DFT results

Formula, Symmetry, Case, Method, Remark, Result, experiment
B3NP2, Imm2, +1% biaxial strain in the (100) plane, DFT-PBEsol, -, softest optical mode frequency at q = 0 (negative if unstable) 288.9 cm^-1, -
Mo2Se3Te, "P3m1, #156", -1% [11-20] uniaxial strain, SevenNet-0+D3(BJ) (machine-learned potential), -, "E_strain 0.577 meV/atom; σ (uniaxial, tension positive) -0.872 GPa", -
Ba3ZrTi2O9, "Pmm2, #25", 4 GPa, DFT-r2SCAN, -, unit-cell parameter a 4.050 Å; length of lattice vector b 12.03 Å; lattice constant c 4.105 Å; ρ 6.171 g/cc; mean nearest-neighbour distance 2.117 Å; shortest center-to-vertex distance in the Zr coordination polyhedron 2.025 Å, -
Mg2CdSn5O8, "Pm, #6", -, r2SCAN+D3(BJ), -, calculated lowest direct bandgap 1.168 eV, -
MgZn3O4, "Cm, #8", -, GLLB-SC, -, calculated lowest direct bandgap 3.130 eV, "MgZn3O4 (alloy, P63mc): band gap 3.83 eV (film, optical absorption)"
Ga2NP, P3m1, -1% biaxial strain in the (0001) plane, DFT-PBEsol, -, volume per atom 15.3 A^3/atom, -
4H-BaSrMn2O6, -, "+3% biaxial strain parallel to (0001), zero out-of-plane strain", CHGNet 0.3.0 (machine-learned potential), not the ground state, E_strain 14.40 meV/atom; mean in-plane stress σ∥ (positive = tensile) 5.745 GPa, -
Si2As2O, "Cmc2_1, #36", under biaxial strain of -2.25% in the (100) plane, DFT-PBEsol, -, unit-cell parameter a 10.46 Å; length of lattice vector b 6.169 Å; lattice constant c 5.882 Å; ρ 3.886 g/cc; mean nearest-neighbour distance 1.945 Å; shortest center-to-vertex distance in the O coordination polyhedron 1.674 Å, -
TiWN2, "R-3m, #166", 1.5 GPa, DFT-PBEsol, -, volume per atom 9.6 A^3/atom, -
Hf2ZrTiO8, "P-42m, #111", "+1.6% [100] uniaxial strain, lateral dimensions fixed", DFT-PBE, -, "E_strain 2.756 meV/atom; σ (uniaxial, tension positive) 5.115 GPa", -
LuGa2AlO6, Cm, -, HSE06@PBE, -, calculated Eg 4.32 eV, -
W3S4Se2, -, two-dimensional crystal, DFT (LDA), doubtful, ionization potential (IP) 5.54 eV, -
In2MnSnTe4, I-42m, +1.6% biaxial strain in the (001) plane, DFT-PBEsol, -, volume per atom 29.7 A^3/atom, -
tin monosulfide (SnS), "Pnma, #62", -, DFT-PBEsol, -, unit-cell parameter a 11.12 Å; length of lattice vector b 3.986 Å; lattice constant c 4.227 Å; ρ 5.347 g/cc; mean nearest-neighbour distance 2.629 Å; shortest center-to-vertex distance in the Sn coordination polyhedron 2.629 Å, "a = 11.19, b = 3.98, c = 4.33 Å (295 K, synchrotron powder XRD, on the paper's own axes), density 5.08 g/cm³ (288 to 298 K)"
C15 ZrZn2, "Fd-3m, #227", -, DFT-r2SCAN, -, bulk modulus K 113 GPa, -
InGaAl2O6, "R3, #146", +1.5% [1-100] uniaxial strain, DFT-PBE, -, lattice constant c 13.69 Å; ρ 5.459 g/cc; mean nearest-neighbour distance 1.929 Å; shortest center-to-vertex distance in the O coordination polyhedron 1.877 Å; longest center-to-vertex distance in the O coordination polyhedron 2.207 Å; average lateral strain -0.427 %, -
CdSnAl4O8, "F-43m, #216", -, DFT-PBE, -, electron effective mass 1.02 m_e, -
cubic diamond (carbon), -, under biaxial strain of +3% in the (001) plane, DFT (LDA), -, volume per atom 5.8 A^3/atom, unstrained C (Fd-3m): volume 5.67 Å³/atom (diffraction)
Mo3CrS4Se4, P3m1, -, GFN1-xTB (tight binding), doubtful: it relaxed to a cell whose proportions differ from the given one's by over 8%; without LO-TO splitting, highest Γ-point phonon frequency 395 cm^-1, -
Ti2CN, "R-3m, #166", "+2.25% shear, axes [0001] and [11-20]", PET-OMat-S (machine-learned potential), -, E_strain 2.831 meV/atom; σ_shear 4.088 GPa, -
TiW3C2N2, "P3m1, #156", +0.8% [1-100] uniaxial strain, DFT-PBEsol, -, volume per atom 10.1 A^3/atom, -
SnGeSeTe, "R3m, #160", +1% [0001] uniaxial strain, DFT (LDA), -, calculated lowest direct bandgap 0.301 eV, -
L10 NiFe, P4/mmm, "+3% uniaxial strain along [001], other dimensions held", MACE-MPA-0 (machine-learned potential), -, softest optical mode frequency at q = 0 (negative if unstable) 152.8 cm^-1, -
In2Ga2SeTe3, Pmm2, +1.5% shear strain between [001] and [100], DFT-r2SCAN, -, mean nearest-neighbour distance 2.895 Å; shortest center-to-vertex distance in the Ga coordination polyhedron 2.806 Å; longest center-to-vertex distance in the Ga coordination polyhedron 3.044 Å, -
InGaN2, P3m1, -, PBE0@PBE, -, calculated lowest direct bandgap 1.963 eV, "In0.5Ga0.5N (alloy, wurtzite, P63mc): band gap 1.75 eV (film, 295 K, optical absorption)"
MgCd5S3Se3, "Pm, #6", -, DFT-PBEsol, -, calculated Eg 0.92 eV, -
Li2W2O7, P-1, +2% biaxial strain in the (001) plane, GLLB-SC, doubtful, electron effective mass 4.10 m_e, -
tin antimonide (SnSb), "P4/mmm, #123", "+1.5% [110] uniaxial strain, lateral dimensions fixed", PET-OMAD-S (machine-learned potential), without LO-TO splitting, highest Γ-point phonon frequency 123 cm^-1, -
Sb3GaPAs3, "Pmm2, #25", -, DFT-PBEsol, -, volume per atom 23.4 A^3/atom, -
Al4Te2SeS, "P3m1, #156", same cell size and shape as Ga4Te2SeS, LAK, -, calculated lowest direct bandgap 1.785 eV, -
CrZrCN, "P4/mmm, #123", -, DFT-PBEsol, not the ground state, ρ 6.500 g/cc; mean nearest-neighbour distance 2.150 Å; unit-cell parameter a 3.171 Å; lattice constant c 4.300 Å; average Cr-site bond length (6 nearest neighbors) 2.211 Å, -
double perovskite Sr2InTaO6, -, -, DFT-PBEsol, -, relative total energy (C2/m phase taken as zero) -5.45 meV/atom, -